KUF<sub>6</sub> in #148 was studied in N12, where its cell volume per atom equals 17 Å³ per atom.
In the lab, PbWO4 (I41/a) shows a volume of 14.87 Å³/atom (1 K, diffraction). PbWO<sub>4</sub> in #141 was studied in HSE06 hybrid DFT, where its cell volume per atom equals 18 Å³ per atom.